Simulation summary

crystal & space group & case & theory & remark & volume [A^3/atom] & experimental value \\
\hline
AlB2-type TiB2 & P6/mmm, #191 & - & PBE & - & 9 & volume = 8.55 Å³/atom (diffraction) \\
PtNbSe4 & P2/m, #10 & pressurized to 2 GPa & GFN1-xTB (tight binding) & - & 18 & - \\
ScCoTe & P42/mmc & - & PBEsol & - & 19 & - \\
monoclinic YLiO2 & P21/c, #14 & biaxially strained by +1.2% in the (001) plane & PBE & - & 13 & unstrained YLiO2 (P21/c): volume = 12.87 Å³/atom (diffraction) \\
NiCu3 & I4/mmm & - & PBE & - & 12 & - \\
SnTl2Te3 & C2/m, #12 & biaxially strained by +2.4% in the (001) plane & rev-vdW-DF2 & - & 37 & - \\
CoFeCaO4 & Pmmn, #59 & - & PBE+U & - & 12 & - \\
AlFeBi2O6 & I4/m, #87 & - & LDA & - & 10 & - \\
MoSnS4 & P-6m2, #187 & +3% uniaxial strain parallel to [0001] & PET-OMat-S+D3(BJ) (machine-learned potential) & - & 20 & - \\
NbFeAs2Cl2 & P-6m2, #187 & biaxially strained by +2% in the (0001) plane & vdW-DF-cx & - & 18 & - \\
Hf2SrBaO6 & I-42m, #121 & biaxially strained by +2% in the (110) plane & PBE & - & 15 & - \\
B2 CoZr & Pm-3m, #221 & - & LDA & doubtful & 15 & volume = 16.29 Å³/atom (diffraction) \\
HfPtSe2Te2 & P2/m & at 1 GPa & r2SCAN+D3(BJ) & - & 26 & - \\
Ta3Hf2C5 & R-3m, #166 & - & PET-MAD-S 1.6 (machine-learned potential) & - & 12 & - \\
Mg3ZnO4 & P4/mmm & - & r2SCAN+rVV10 & - & 9 & - \\
PbGeO2 & Cm, #8 & pressurized to 2 GPa & LDA & - & 15 & - \\
GaAlAg2S4 & I-4, #82 & - & PET-MAD-S 1.6 (machine-learned potential) & - & 21 & - \\
2H-Ag & - & initial structure: hcp & GFN1-xTB (tight binding) & - & 19 & volume = 17.81 Å³/atom (diffraction) \\
PbLuAsI2 & P-6m2, #187 & - & rVV10 & - & 44 & - \\
Sr3BiCoO6 & R-3c & - & PBE+U & - & 15 & - \\
Al2Cu5Ag & R-3m, #166 & - & PBEsol & - & 13 & - \\
CSi3 & P-4m2, #115 & - & AM05 & - & 15 & - \\
ordered CdS0.5Se0.5 & R3m, #160 & biaxially strained by +2% in the (0001) plane & PBEsol & - & 27 & - \\
PbAg2AsI & P3m1, #156 & - & MACE-MPA-0 (machine-learned potential) & - & 29 & - \\
Ni9PtFe2 & Cmmm, #65 & -0.8% uniaxial strain parallel to [100] & PET-OMat-S (machine-learned potential) & - & 11 & - \\
ordered Sn0.25Ge0.75 & P-4m2, #115 & biaxially strained by +1% in the (100) plane & PET-OMAD-S (machine-learned potential) & - & 26 & - \\
WO3 & P4/nmm, #129 & - & PET-OMat-S (machine-learned potential) & doubtful & 14 & volume = 13.83 Å³/atom (diffraction) \\
SiTa & I-4m2, #119 & - & PBE & - & 17 & - \\
P & Cmce, #64 & pressurized to 1 GPa & LDA & - & 17 & P (Cmce) at ambient pressure: volume = 19.03 Å³/atom (293 K, diffraction) \\
Hf2ZrNbO8 & P-4m2 & at 1.5 GPa & PBE & - & 11 & - \\
SnVS2Se2 & P3m1, #156 & biaxially strained by +1.6% in the (0001) plane & rev-vdW-DF2 & - & 22 & - \\
Ru2AlKO6 & Imm2, #44 & biaxially strained by -0.5% in the (001) plane & r2SCAN & - & 11 & - \\